DFT results

K2GaInO4 (P2/m) was studied in hybrid DFT (HSE06), where its formation energy per atom equals -1.6 eV/atom.
Within HISS, PbCdS2 (P3m1) (on the lattice of PbCdSe2) is found to have a calculated minimum direct energy gap of 2.389 eV.
CuCa2N2 (I4/mmm) was studied in PBEsol+SOC, where its calculated bandgap equals 0.0 eV.
Within B3LYP, ordered Ga0.25Al0.75N (P-43m) (ε_biax = -0.75% in the (111) plane) is found to have a calculated minimum direct energy gap of 5.283 eV. In the lab, Ga0.25Al0.75N (alloy, wurtzite, P63mc) shows a band gap of 5.25 eV (film, 300 K, deep-UV photoluminescence).
Within DFT (PBEsol), NbTi3CN3 (R3m) is found to have a lowest zone-centre optic mode frequency (negative when imaginary) of 149.1 cm⁻¹, a phonon-induced electrical resistivity parallel to the basal plane at room temperature of 18.73 micro-ohm cm, a c-axis electron-phonon resistivity at room temperature of 31.11 micro-ohm cm, a dimensionless electron–phonon coupling λel-ph of 0.658 and a conduction-electron mean free path at room temperature of 4.074 nm.
Within OFR2, Na2S (P42/mnm) is found to have a volume per atom of 27 A^3/atom. In the lab, Na2S (Fm-3m) shows a volume of 23.39 Å³/atom (diffraction).
Within PET-OMAD-S (machine-learned potential), InZr2N (P63/mmc) (ε_biax = +2% in the (11-20) plane) (remark: without LO-TO splitting) is found to have an ω_max(Γ) of 524 cm⁻¹.
Within hybrid DFT (HSE06), InAlB2SbP3 (Pmm2) is found to have a volume per atom of 18 A^3/atom.
PbGeSiN4 (Imma) was studied in DFT (PBEsol), where its volume per atom equals 11 A^3/atom.
Ti3TeO5 (P31m) was studied in SevenNet-0+D3(BJ) (machine-learned potential), where its volume per atom equals 17 A^3/atom.
Within r²SCAN+D3(BJ)-ATM, Y4Se3SCl4 (Fmm2) (+1.5% [100]/[001] shear strain) is found to have a strain energy Es of 0.138 meV/atom and a τ_shear of 0.104 GPa.
In3Mg2 (R-3m) was studied in DFT (PBEsol), where its volume per atom equals 23 A^3/atom.
Si2CGe (P63mc) was studied in hybrid DFT (HSE06), where its lowest zone-centre optic mode frequency (negative when imaginary) equals 69.47 cm⁻¹.
Within rVV10, C2F4S2 (P21/c) (remark: doubtful) is found to have a volume per atom of 15 A^3/atom.
Within DFT (PBEsol), Ga2SeTe2 (Cc) (ε_biax = -1.5% in the (010) plane) is found to have a strain energy Es of 2.521 meV/atom and a mean in-plane stress σ∥ (positive = tensile) of -0.960 GPa.
Within PET-OMat-S (machine-learned potential), SnPbSSe (P2/m) is found to have a lowest zone-centre optic mode frequency (negative when imaginary) of -68.04 cm⁻¹.
Within r²SCAN+SOC, ordered Mo0.75W0.25O3 (Cm) (ε_biax = +1.2% in the (001) plane) is found to have a volume per atom of 14 A^3/atom.
RuBaAs (P4/nmm) ((001)-plane biaxial strain: +2%, cell clamped out of plane) was studied in OFR2, where its average DOS within approximately ±0.2 eV of the Fermi level equals 0.653 states/eV per atom, its strain energy Es equals 8.993 meV/atom and its mean in-plane stress σ∥ (positive = tensile) equals 2.540 GPa.
Within DFT-LDA, SiGe4C (P3m1) (+1.5% strain applied along the [1-100] axis) is found to have an average DOS within approximately ±0.2 eV of the Fermi level of 0.072 states/eV per atom, a strain energy Es of 1.755 meV/atom and an axial stress under uniaxial loading (tensile positive) of 2.120 GPa.
Within DFT (r2SCAN), ordered Cd0.6Zn0.4S0.2Te0.8 (R3m) is found to have a volume per atom of 30 A^3/atom.
wurtzite InAs (ε_biax = -1.5% in the (0001) plane) was studied in DFT (r2SCAN) (remark: without LO-TO splitting), where its ω_max(Γ) equals 219 cm⁻¹. In experiments on InAs (P63mc), the highest zone-centre phonon is 217.2 cm⁻¹ (nanostructure, 78 K, Raman scattering).
Hf2Ge (I4/mcm) (+1% strain applied along the [110] axis) was studied in hybrid DFT (HSE06), where its average DOS within approximately ±0.2 eV of the Fermi level equals 0.338 states/eV per atom, its strain energy Es equals 1.137 meV/atom and its axial stress under uniaxial loading (tensile positive) equals 2.106 GPa.
Within hybrid DFT (HSE06), In2Au2Sb (P-3m1) is found to have a volume per atom of 24 A^3/atom.
Tl2CuAgTe4 (I-4) was studied in DFT (PBEsol), where its volume per atom equals 32 A^3/atom.